Computed values

[PBEsol] Co2NiCu3Sn6 (#148), at 8 GPa (remark: without LO-TO splitting): maximum zone-center phonon frequency (no LO-TO splitting) = 287 1/cm
[AM05] L10 VIr, biaxial ε_∥ = +1%, (100) plane (remark: without LO-TO splitting): maximum zone-center phonon frequency (no LO-TO splitting) = 241 1/cm
[r2SCAN] aluminium niobate (AlNbO4) (#119), starting from the I-4m2 structure: harmonic mean of the directional hole effective masses = 2.818 m0
[r2SCAN] LuZr3N4 (Pm-3m): V/N = 12.3 Å3/atom
[r2SCAN] ZrCu2Sn2 (I4/mmm): lowest ω_opt(Γ) (< 0 if imaginary) = 39.11 1/cm
[r2SCAN+rVV10] anti-K2NiF4-type Ca4Bi2O: ΔH_f = -1.76 eV atom⁻¹
[HSE06+D3] rhombohedral tungsten disulphide, [1-100] axis strained uniaxially by -1.6%: V/N = 17.8 Å3/atom; vs expt.: unstrained WS2 (R3m): volume = 17.74 Å³/atom (diffraction)
[B1WC] Mg2YNbO6 (R3): computed VBM–CBM gap = 5.27 eV
[AM05+U] YNi4In (F-43m): V/N = 14.0 Å3/atom
[r2SCAN+D3(BJ)-ATM] Cd2GeSe4 (I-42m) (remark: doubtful: it includes the strain energy of another functional's geometry): ΔH_f = -0.55 eV atom⁻¹
[rVV10] ZrSeTe (#186) (remark: without LO-TO splitting): maximum zone-center phonon frequency (no LO-TO splitting) = 224 1/cm
[HSE06] molybdenum trisulphide (MoS3) (#74), biaxial ε_∥ = -1%, (001) plane: computed VBM–CBM gap = 0.00 eV
[PBEsol] Ba4Cu2Sb3P (Cm): electronic density of states near the Fermi level (within about 0.2 eV) = 0.510 states/eV per atom
[PBEsol] MgZnO2 (P-4m2), -2% biaxial strain in the (001) plane: total energy per atom referenced to zero strain = 3.205 meV/atom, average in-plane stress (σ_xx + σ_yy)/2 (tensile > 0) = -2.134 GPa
[HSE06] Mg6SO3Se2 (#1), biaxial ε_∥ = +1%, (100) plane: computed lowest direct band-gap energy E_dir = 2.743 eV
[r2SCAN] Al2PAs (P-4m2), -1.2% uniaxial strain along [001]: V/N = 21.5 Å3/atom